Calculated properties

| crystal | symmetry | system | functional | result | measured |
|---|---|---|---|---|---|
| triclinic Cu₁₅O₁₄(O₂) | P1̄, #2 | (001) surface | r2SCAN+U+rVV10 | ionization potential (IP) 6.65 eV | - |
| beta-arsenic(III) telluride | - | - | r2SCAN+rVV10 | formation energy per atom 0.01 eV/atom | As2Te3 (monoclinic, C2/m): formation enthalpy = -37.7 kJ/mol (298.15 K) |
| trigonal W₈Sb₃As₃Se₁₆ | P3, #143 | - | HSE06 | calculated smallest direct gap 1.65 eV; calculated Eg (with SOC) 1.24 eV | - |
| orthorhombic Li₄TaSb₁₁O₃₂ | Fmmm, #69 | - | HSE06 | calculated bandgap energy 2.69 eV | - |
| rhombohedral ordered Sc₀.₂Al₀.₈N | R3m, #160 | - | HSEsol | magnetic moment per atom 0.00 Bohr magnetons per atom | - |
| cubic Fe₃Cd₂B | P4₁32, #213 | - | r2SCAN | atomic volume 13.3 Å^3/atom | - |
| Hg4CdTe5 | Ima2 | - | r2SCAN+rVV10 | calculated smallest direct gap 0.86 eV | Hg4CdTe5 (alloy, F-43m): band gap = 0.15 eV (295 K, standard empirical value) |
| orthorhombic Rh₆InAl₄Sn | Amm2, #38 | - | r2SCAN | D_calc 9.00 g/cm^3; formation energy ΔEcp relative to the most competing phases 48 meV per atom; cohesion energy 5.29 eV/atom; density of states at the Fermi level 0.22 per eV per atom | - |